La4FeCuCo2Ge8 (Cm) was studied in r²SCAN+rVV10+SOC, where its calculated bandgap equals 0.00 eV. Pt2ZnPb2 (No. 164) was studied in HISS+SOC, where its calculated bandgap equals 0.00 eV. Within HSE06, hP12-WB2 (P63/mmc) is found to have a calculated bandgap of 0.00 eV. When WB2 (P63/mmc) is measured, the band gap is 0 eV (metallic, no gap). NbPb2S5Se (No. 156) was studied in LDA, where its calculated bandgap equals 0.00 eV. Within PBE0, potassium hexafluorobromate (No. 166) is found to have a calculated bandgap of 5.81 eV. Ag2BiGaSe4 (P-1) (P-1 order) was studied in HSE06 (remark: doubtful: the cells may differ in a second way, such as a distortion that only some of them made, so their differences needn't come from the stated change), where its calculated bandgap equals 1.49 eV. Within HSE06, NaAuTeSe2 (No. 15) is found to have a calculated bandgap of 1.24 eV. Within LAK, Mg3ZnV2O8 (R-3m) (+2.4% uniaxial strain along [0001]) is found to have a calculated bandgap of 0.00 eV. In5Al2N3P4 (No. 160) was studied in r²SCAN, where its calculated bandgap equals 0.00 eV. Ga4N2PAs (No. 8) (+3.38% shear, axes [010] and [100]) was studied in HSE06, where its calculated bandgap equals 0.00 eV. Within HSE06, Mn5Fe (No. 8) (biaxially strained by +1.6% in the (100) plane) is found to have a calculated bandgap of 0.00 eV. potassium zinc fluoride (No. 221) (in the KPdF3 lattice) was studied in r²SCAN, where its calculated bandgap equals 4.22 eV. Within HSE06, Si3H12AlN (No. 160) is found to have a calculated bandgap of 5.56 eV. Pb3Sn2ZnTe6 (No. 12) was studied in r²SCAN, where its calculated bandgap equals 0.30 eV. InGaAl5P7 (No. 160) (biaxially strained by +1% in the (0001) plane) was studied in HSE06, where its calculated bandgap equals 1.89 eV. Within HSE06+D3(BJ), C6H15N3O7 (No. 4) (at 1.5 gigapascals) is found to have a calculated bandgap of 5.82 eV. YTaPb (No. 129) was studied in r²SCAN+rVV10, where its calculated bandgap equals 0.00 eV. Within r²SCAN, BaMg2P2O8 (No. 147) (-3% (0001) biaxial strain, out-of-plane dimension fixed) is found to have a calculated bandgap of 5.71 eV. CdFeC2O6 (No. 148) (alternating spin-up and spin-down (10-11) planes) was studied in PBE0, where its calculated bandgap equals 4.17 eV. Within r²SCAN, Sr2PtAuGa12 (No. 139) (in the Sr2PtAuAl12 lattice) is found to have a calculated bandgap of 0.00 eV. ZrPt2Se6 (C2/m) (+2.4% biaxial strain in the (001) plane) was studied in GW (G0W0@HSE06), where its calculated bandgap equals 1.33 eV. Within HSE06, tetragonal scheelite bismuth vanadate (+1.6% (001) biaxial strain, out-of-plane dimension fixed) is found to have a calculated bandgap of 3.50 eV. C8H8O2Te2 (No. 2) was studied in HSE06+D3, where its calculated bandgap equals 1.18 eV. FePd2Se2 (Ibam) (-2.4% uniaxial strain along [010], other dimensions held) was studied in GGA-PBEsol, where its calculated bandgap equals 0.00 eV. Within r²SCAN, SiSn (P63mc) (+3% biaxial strain in the (0001) plane) is found to have a calculated bandgap of 0.00 eV. Within LDA, Ta7V (No. 166) is found to have a calculated bandgap of 0.00 eV. HfZrTi2O8 (No. 8) was studied in GLLB-SC, where its calculated bandgap equals 4.99 eV. Within GLLB-SC, Ga3Al5PAs7 (No. 6) (-0.8% strain applied along the [001] axis) is found to have a calculated bandgap of 1.86 eV. Within HSE06+D3(BJ), Ta3SBr7 (No. 8) (-3% strain applied along the [010] axis) is found to have a calculated bandgap of 1.54 eV. Within r²SCAN+D3(BJ), TiSn4S4Se6 (No. 156) (remark: doubtful: two programs disagree under rev-vdW-DF2) is found to have a calculated bandgap of 0.50 eV. C6H2Cl2O4 (No. 14) was studied in DSH, where its calculated bandgap equals 3.33 eV. Hf2VNiSi4 (No. 25) was studied in GGA-PBEsol, where its calculated bandgap equals 0.00 eV.